{"compound": "NiCu3", "space_group": "Cmmm", "system": "-2.4% biaxial strain in the (100) plane", "method": "PBEsol", "lattice parameter a [Å]": 5.140, "b-axis length [Å]": 6.843, "c [Å]": 2.452, "mass density [g/cc]": 9.601, "⟨d_NN⟩ [Å]": 2.452, "shortest center-to-vertex distance in the Cu coordination polyhedron [Å]": 2.452}
{"compound": "KBa4Sb3O", "space_group": "I4/mcm", "system": "[001] axis strained uniaxially by -1%", "method": "PBE", "cell volume per atom [Å3/atom]": 37}
{"compound": "rock-salt MgTe", "method": "r2SCAN", "theoretical bandgap [eV]": 1.0, "measured": "MgTe (phase not stated): band gap = 3.5 eV (approximate value)"}
{"compound": "Zr2AlC MAX phase", "space_group": "P63/mmc", "method": "PBEsol", "ΔH_f [eV per atom]": -0.7}
{"compound": "ReO3-type MoO3", "space_group": "Pm-3m", "method": "LDA", "bulk modulus B_0 [GPa]": 238}
{"compound": "Ba2ZrTiO6", "space_group": "P4/mmm", "system": "+3% (100) biaxial strain", "method": "PBE", "remark": "doubtful", "hole effective mass (harmonic mean over directions) [m0]": 1.310, "strain energy [meV per atom]": 22.94}
{"compound": "Sn3PbSeS3", "space_group": "Imma", "method": "SevenNet-l3i5 (machine-learned potential)", "cell volume per atom [Å3/atom]": 26}
{"compound": "GeZrO3", "space_group": "Amm2", "method": "HSE03", "theoretical lowest direct bandgap [eV]": 3.982}
{"compound": "Cd2MnTe3", "space_group": "Cm", "system": "[010] axis strained uniaxially by +2%", "method": "PET-OMat-S (machine-learned potential)", "cell volume per atom [Å3/atom]": 35}
{"compound": "TaNbW2O8", "space_group": "Pm", "system": "[001] axis strained uniaxially by +1%", "method": "r2SCAN", "near-Fermi-level density of states (DOS, window half-width ≈ 0.4 eV) [states/eV per atom]": 0.359, "strain energy [meV per atom]": 0.667, "σ_uniaxial (tensile > 0) [GPa]": 1.919}
{"compound": "LiAsCr4O8", "space_group": "Imm2", "method": "PW91", "net magnetic moment μ [μB per atom]": 0.0}
{"compound": "HfSnO4", "space_group": "P-3m1", "system": "+1% biaxial strain in the (0001) plane", "method": "PBE+D3(BJ)", "relative change in the (0001) interplanar spacing [%]": -0.644}
{"compound": "CSi2O6", "space_group": "C222", "method": "HSEsol", "theoretical lowest direct bandgap [eV]": 7.913}
{"compound": "rock-salt EuS", "system": "[111] axis strained uniaxially by +0.8%", "method": "PBE", "net magnetic moment μ [μB per atom]": 3.5, "measured": "unstrained EuS (NaCl type, Fm-3m): saturation moment per atom = 3.5 μB (low temperature)"}
{"compound": "ZrSiO4", "space_group": "P6_3mc", "method": "MACE-MPA-0 (machine-learned potential)", "minimum optical phonon frequency ω_min at the Γ point (imaginary modes negative) [cm⁻¹]": 25.80}
{"compound": "SrMn4InO7", "space_group": "Cmc2_1", "method": "r2SCAN", "theoretical E_CBM − E_VBM over the mesh k-points only (may exceed the true E_g, taken as 0 if below 0.1 eV) [eV]": 0.00}
{"compound": "InGaAl2Sb4", "space_group": "P1", "system": "ordering with P1 symmetry, 54% of pairs unlike", "method": "PBEsol", "cell volume per atom [Å3/atom]": 30}
{"compound": "NiAs-type CrSb", "method": "optB88-vdW", "net magnetic moment μ [μB per atom]": 1.4}
{"compound": "hcp V", "space_group": "P63/mmc", "method": "PBEsol", "near-Fermi-level density of states (DOS, window half-width ≈ 0.2 eV) [states/eV per atom]": 1.722, "mean carrier speed at the Fermi energy [10⁵ m/s]": 3.279}
{"compound": "BiSbSeTe2", "space_group": "Imm2", "method": "PBE", "lattice parameter a [Å]": 4.444, "b-axis length [Å]": 6.288, "c [Å]": 22.48, "mass density [g/cc]": 7.031, "⟨d_NN⟩ [Å]": 3.067}
{"compound": "2H-SiC", "space_group": "P63mc", "system": "+3.38% shear strain between [0001] and [1-100]", "method": "GFN1-xTB (tight binding)", "strain energy [meV per atom]": 4.327, "shearing stress [GPa]": 3.619}
{"compound": "LaLuCO", "space_group": "R3m", "system": "[0001] axis strained uniaxially by +3%", "method": "PBE", "cell volume per atom [Å3/atom]": 17}
{"compound": "GaAl3N4", "space_group": "Pm", "system": "-3% uniaxial strain along [100]", "method": "GW (G₀W₀@PBE)", "theoretical bandgap [eV]": 5.0, "measured": "Al0.75Ga0.25N (alloy, wurtzite, P63mc): band gap = 5.25 eV (film, 300 K, deep-UV photoluminescence)"}
{"compound": "WPI", "system": "2D sheet", "method": "PBEsol", "theoretical bandgap [eV]": 0.0}
{"compound": "fcc Ti", "method": "PBE", "lattice parameter a [Å]": 4.106, "mass density [g/cc]": 4.593, "⟨d_NN⟩ [Å]": 2.903, "measured": "Ti (fcc, Fm-3m): a = 4.116 Å (film, nanostructure, nanocrystalline, ECR plasma sputtered on NaCl, X-ray and electron diffraction); Ti (hcp, P63/mmc): density = 4.507 g/cm³ (293 K)"}
{"compound": "Co3Ni2Si10", "space_group": "Immm", "system": "-2% biaxial strain in the (100) plane", "method": "PBE", "strain energy [meV per atom]": 11.32, "average of the two in-plane principal stresses (tension taken as positive) [GPa]": -6.965}
{"compound": "Zr5CuSn3", "space_group": "P6_3/mcm", "system": "[0001] axis strained uniaxially by -1.5%", "method": "r2SCAN", "⟨ε_⊥⟩ [%]": 0.292}
{"compound": "InGa2P2As", "space_group": "P3m1", "method": "MS2", "theoretical lowest direct bandgap [eV]": 0.611}
{"compound": "In2GaAlN4", "space_group": "Cm", "method": "r2SCAN+D3(BJ)", "theoretical bandgap [eV]": 1.1}
{"compound": "Zr2Co2PSb", "space_group": "R3m", "system": "at 4.5 GPa", "method": "PBE", "volumetric change [%]": -2.820}
{"compound": "kotoite (Mg3B2O6)", "method": "HSE06@PBE", "theoretical lowest direct bandgap [eV]": 7.631}
{"compound": "Sb2POI", "space_group": "P4/nmm", "method": "PBEsol", "remark": "doubtful", "near-Fermi-level density of states (DOS, window half-width ≈ 0.2 eV) [states/eV per atom]": 0.083}